{"compound": "AuSbAs", "space_group": "P213", "system": "at 2 GPa", "method": "N12", "volume per atom [Å³ per atom]": 21.7}
{"compound": "Ag6Au2In", "space_group": "Immm", "method": "PBEsol", "volume per atom [Å³ per atom]": 17.2}
{"compound": "InGa6P7", "space_group": "I-4m2", "system": "+1% biaxial strain in the (110) plane", "method": "PBEsol", "volume per atom [Å³ per atom]": 21.0}
{"compound": "As2In4PSb", "space_group": "No. 82", "method": "r2SCAN", "volume per atom [Å³ per atom]": 29.3}
{"compound": "Cu12Ga3Ge", "space_group": "No. 42", "system": "biaxially strained by -0.5% in the (100) plane", "method": "PBEsol", "volume per atom [Å³ per atom]": 12.0}
{"compound": "AlMnMo2", "space_group": "No. 216", "method": "PBEsol", "remark": "not the ground state", "volume per atom [Å³ per atom]": 14.0}
{"compound": "PbTl2Se2O8", "space_group": "R-3m", "method": "SevenNet-0 (machine-learned potential)", "volume per atom [Å³ per atom]": 18.2}
{"compound": "CaHfN2", "space_group": "No. 74", "system": "P-1-type ordering", "method": "PBEsol", "volume per atom [Å³ per atom]": 12.6}
{"compound": "S4Se2SnTa2", "space_group": "No. 156", "method": "r2SCAN+D3(BJ)", "volume per atom [Å³ per atom]": 21.9}
{"compound": "BaNiO8Te2", "space_group": "No. 148", "method": "MS0", "volume per atom [Å³ per atom]": 14.9}
{"compound": "HfIrMnSn", "space_group": "No. 216", "method": "HSE06", "volume per atom [Å³ per atom]": 16.0}
{"compound": "TiW5Al2", "space_group": "P-4m2", "method": "HSE06", "volume per atom [Å³ per atom]": 15.3}
{"compound": "CuNiPdSi3Y3", "space_group": "No. 174", "system": "biaxially strained by +1.2% in the (0001) plane", "method": "r2SCAN", "volume per atom [Å³ per atom]": 17.9}
{"compound": "O4V2Zn", "space_group": "No. 160", "system": "antiferromagnetic order between adjacent (11-20) planes", "method": "PBEsol", "remark": "doubtful: a label or description may not fit the structure that was computed", "volume per atom [Å³ per atom]": 10.0, "experiment": "O4V2Zn (Fd-3m): volume = 10.62 Å³/atom (diffraction)"}
{"compound": "As5Ga4In", "space_group": "No. 8", "method": "MACE-MPA-0 (machine-learned potential)", "volume per atom [Å³ per atom]": 24.8}
{"compound": "TiMn2Fe5", "space_group": "I4/mmm", "system": "at 5 GPa", "method": "r2SCAN", "remark": "doubtful: it relaxed to a cell whose proportions differ from the given one's by over 8%", "volume per atom [Å³ per atom]": 12.6}
{"compound": "Nb3Pt8Ta", "space_group": "No. 71", "method": "SevenNet-l3i5 (machine-learned potential)", "volume per atom [Å³ per atom]": 16.6}
{"compound": "C12Cl8N4S2", "space_group": "No. 12", "method": "PET-OMAD-S+D3(BJ) (machine-learned potential)", "volume per atom [Å³ per atom]": 16.0}
{"compound": "As2LaLi3", "space_group": "No. 164", "method": "r2SCAN+SOC", "volume per atom [Å³ per atom]": 19.3}
{"compound": "CoCu2PtSn2Zr2", "space_group": "No. 115", "method": "HISS", "volume per atom [Å³ per atom]": 16.3}
{"compound": "Ni3RhRu4", "space_group": "No. 10", "method": "vdW-DF3-opt2", "volume per atom [Å³ per atom]": 12.6}
{"compound": "NiSiV", "space_group": "No. 62", "method": "r2SCAN", "volume per atom [Å³ per atom]": 12.0}
{"compound": "iridium (Ir)", "method": "optB88-vdW", "volume per atom [Å³ per atom]": 14.6, "experiment": "volume = 14.15 Å³/atom (diffraction)"}
{"compound": "Cr7Ge", "space_group": "Pm-3", "method": "r2SCAN", "volume per atom [Å³ per atom]": 11.6}